Simulation summary

PBEsol gives sodium trivanadate (NaV3O8) in P2_1/m, #11 a length of lattice vector a of 7.337 angstrom, a unit-cell parameter b of 3.564 angstrom and a unit-cell edge length c of 12.07 angstrom. Experimentally, NaV3O8 (P21/m) has b = 3.61, c = 7.345 Å (powder X-ray diffraction, on the paper's own axes). r2SCAN gives Zn_In in AgAsClIn in P3m1, #156 (dopant: Zn, 11.1%) a length of lattice vector a of 4.232 angstrom, a unit-cell edge length c of 7.105 angstrom, an avg. dopant–NN distance (4 neighbors) of 2.421 angstrom and a volume change per atom of -1.922 %. PBE predicts that Sb_Ge in ordered Si0.5Ge0.5O2 in Cmmm, #65 (site fraction 1/4) has a length of lattice vector a of 6.212 angstrom, a unit-cell parameter b of 6.340 angstrom, a unit-cell edge length c of 2.865 angstrom, an avg. dopant–NN distance (6 neighbors) of 2.057 angstrom and a volume change per atom of 6.059 %. PBE+D3(BJ) predicts that As substituting for S (site 2 of 3) in Ga4SeS3 in P3m1 (1 in 12) has a length of lattice vector a of 3.684 angstrom, a unit-cell edge length c of 15.35 angstrom, an avg. dopant–NN distance (3 neighbors) of 2.408 angstrom and a volume change per atom of 0.270 %. PBE predicts that Ga substituting for Si (site 5 of 6) in MoSi3C4 in Cm (1 in 12) has a length of lattice vector a of 20.90 angstrom, a unit-cell parameter b of 3.155 angstrom, a unit-cell edge length c of 5.554 angstrom, an avg. dopant–NN distance (4 neighbors) of 2.039 angstrom and a volume change per atom of 1.025 %. r2SCAN gives PTeTh in P4/nmm, #129 a length of lattice vector a of 4.277 angstrom, a unit-cell edge length c of 8.741 angstrom, a theoretical density of 8.114 g/cc, an average nearest-neighbor distance of 3.046 angstrom and an average bond length from P to its 8 closest atoms of 2.979 angstrom. PBE+D3(BJ) predicts that ordered W0.5Mo0.5Te2 in Cm, #8 has a length of lattice vector a of 13.88 angstrom, a unit-cell parameter b of 3.509 angstrom, a unit-cell edge length c of 6.078 angstrom, a theoretical density of 8.965 g/cc, an average nearest-neighbor distance of 2.718 angstrom and a β angle of the conventional unit cell of 98.41 deg. r2SCAN+D3(BJ) predicts that Sb substituting for S in NbWS2Se2 in P-6m2 (1 in 8) has a length of lattice vector a of 3.305 angstrom, a unit-cell edge length c of 12.93 angstrom, an avg. dopant–NN distance (3 neighbors) of 2.886 angstrom and a volume change per atom of 2.402 %. r2SCAN gives Mg5ZnO6 in Cmmm a length of lattice vector a of 4.210 angstrom, a unit-cell parameter b of 12.63 angstrom, a unit-cell edge length c of 4.209 angstrom, a theoretical density of 4.197 g/cc, an average nearest-neighbor distance of 2.095 angstrom and a shortest nearest-neighbor distance of 2.084 angstrom. PBE predicts that Hf substituting for Zr in SrZrO3 in Imma (1 in 6) has a length of lattice vector a of 5.860 angstrom, a unit-cell parameter b of 8.226 angstrom, a unit-cell edge length c of 5.866 angstrom, an avg. dopant–NN distance (6 neighbors) of 2.099 angstrom and a volume change per atom of -0.222 %. PBEsol gives GaAlP2 in Cm a length of lattice vector a of 12.79 angstrom, a unit-cell parameter b of 3.858 angstrom, a unit-cell edge length c of 6.679 angstrom and a β angle of the conventional unit cell of 100.1 deg. PBE predicts that As_Te in a sheet of Sb2Se2Te (site fraction 1/7) has a length of lattice vector a of 4.130 angstrom, a geometric thickness (center to center of the outermost atoms) of 7.235 angstrom, an avg. dopant–NN distance (6 neighbors) of 2.979 angstrom and a ΔA_atom/A_atom of -1.038 %. PBE predicts that a vanadium atom occupying a Cr lattice site in chromium monocarbide (CrC) in Fm-3m, #225 (site fraction 1/16) has a length of lattice vector a of 4.105 angstrom, an avg. dopant–NN distance (6 neighbors) of 2.068 angstrom and a volume change per atom of 0.211 %. PBE gives Sn_In (site 1 of 5) in AlIn5N6 in P3m1, #156 (site fraction 1/15) a length of lattice vector a of 3.504 angstrom, a unit-cell edge length c of 17.16 angstrom, an avg. dopant–NN distance (4 neighbors) of 2.105 angstrom and a volume change per atom of 0.289 %. PBEsol gives stannous sulfide (SnS) in Pnma, #62 a length of lattice vector a of 11.14 angstrom, a unit-cell parameter b of 3.988 angstrom, a unit-cell edge length c of 4.229 angstrom, a theoretical density of 5.332 g/cc, an average nearest-neighbor distance of 2.625 angstrom and a shortest nearest-neighbor distance of 2.625 angstrom. Experimentally, it has a = 11.2, b = 3.987, c = 4.334 Å (diffraction, on the paper's own axes) and a density of 5.22 g/cm³ (orthorhombic, 298 K). PBEsol predicts that As_S (site 2 of 2) in 4H-zinc monosulfide (site fraction 1/16) has a length of lattice vector a of 3.786 angstrom, a unit-cell edge length c of 12.52 angstrom, an avg. dopant–NN distance (4 neighbors) of 2.387 angstrom and a volume change per atom of 0.762 %.